Crystal	Space group	Method	Result	lab value
lithium metatantalate (LiTaO$_3$)	Cmcm	PBE	G$_{VRH}$ 21.86 GPa; Young's modulus (Voigt–Reuss–Hill average) 59.32 GPa; polycrystalline Poisson's ratio ν (Hill average) 0.357; polycrystalline P-wave velocity 4.252 km/s; transverse elastic wave velocity in the polycrystal 2.005 km/s	LiTaO3 (R3c): Young's modulus = 200 GPa (approximate value), longitudinal speed of sound = 6.19 km/s (acoustic velocity for backward Brillouin scattering); LiTaO3 (trigonal, R3c): shear modulus = 92.02 GPa (298 K, Hill average of single-crystal elastic constants), Poisson's ratio = 0.207 (298 K, Hill average of single-crystal elastic constants), transverse speed of sound = 3.514 km/s (298 K, Hill average of measured adiabatic single-crystal elastic constants)
aluminium antimonide (AlSb)	-	PET-OMat-S (machine-learned potential)	G$_{VRH}$ 28.23 GPa; Young's modulus (Voigt–Reuss–Hill average) 71.11 GPa; C11 75.04 GPa; C12 36.37 GPa; C44 36.38 GPa; polycrystalline Poisson's ratio ν (Hill average) 0.259	shear modulus = 31.9 GPa, Young's modulus = 79.4 GPa (zincblende, isotropic polycrystal average), C11 = 89.4 GPa (300 K), C12 = 43.41 GPa (single crystal, 298 K), C44 = 41.6 GPa (300 K), Poisson's ratio = 0.268 (isotropic average of measured elastic constants)
Al$_4$SnMgO$_8$	C2/m	SevenNet-l3i5 (machine-learned potential)	G$_{VRH}$ 71.78 GPa; Young's modulus (Voigt–Reuss–Hill average) 187.8 GPa; polycrystalline Poisson's ratio ν (Hill average) 0.308; polycrystalline P-wave velocity 7.881 km/s; transverse elastic wave velocity in the polycrystal 4.152 km/s; elastic Debye temperature θ$_D$ 625.4 K	-
YBe$_2$N$_2$Cl	P$\bar{6}$m2	SevenNet-l3i5+D3(BJ) (machine-learned potential)	G$_{VRH}$ 52.45 GPa; Young's modulus (Voigt–Reuss–Hill average) 139.8 GPa; C11 202.3 GPa; C12 131.8 GPa; C13 45.16 GPa; C33 425.8 GPa	-